Simulation summary

With r²SCAN, we obtain for CsCaCl3 (P4/mbm) (remark: doubtful) a volume per atom of 32 Å^3/atom.
With r²SCAN, we obtain for Sc<sub>6</sub>Ir<sub>3</sub>NiPd<sub>2</sub> (Cmmm) a volume per atom of 17 Å^3/atom.
With SevenNet-0+D3(BJ) (machine-learned potential), we obtain for alpha-KrF2 (I4/mmm) (at 2 GPa) a volume per atom of 18 Å^3/atom.
With GGA-PBEsol, we obtain for Li<sub>2</sub>H<sub>4</sub>O<sub>2</sub>BrI (Pmm2) (+1% [001] uniaxial strain) a volume per atom of 14 Å^3/atom.
Calculations on Mg<sub>3</sub>Zn<sub>3</sub>HfO<sub>8</sub> (C2/m) with r²SCAN+D3(BJ) yield a volume per atom of 10 Å^3/atom.
With GGA-PBEsol, we obtain for Na<sub>2</sub>LiRhH<sub>6</sub> (P-3m1) ((0001) plane strained biaxially by +0.8%) a volume per atom of 12 Å^3/atom.
With vdW-DF3-opt2, we obtain for YAu<sub>2</sub>In<sub>2</sub> (I4/mmm) a volume per atom of 23 Å^3/atom.
With HSE, we obtain for Mn<sub>2</sub>SiSe<sub>4</sub> (Cmmm) a volume per atom of 22 Å^3/atom.
Calculations on TaRh<sub>3</sub> (P6<sub>3</sub>/mmc) with DFT-LDA yield a volume per atom of 14 Å^3/atom. When TaRh3 (Pm-3m) is measured, the volume is 14.38 Å³/atom (diffraction).
With TM, we obtain for GePb5C2 (P3m1) a volume per atom of 25 Å^3/atom.
With PET-OMat-S (machine-learned potential), we obtain for Ga3AlN2P2 (P3m1) a volume per atom of 16 Å^3/atom.
With MACE-MPA-0 (machine-learned potential), we obtain for Sc<sub>2</sub>AlSi<sub>2</sub> (Immm) a volume per atom of 18 Å^3/atom.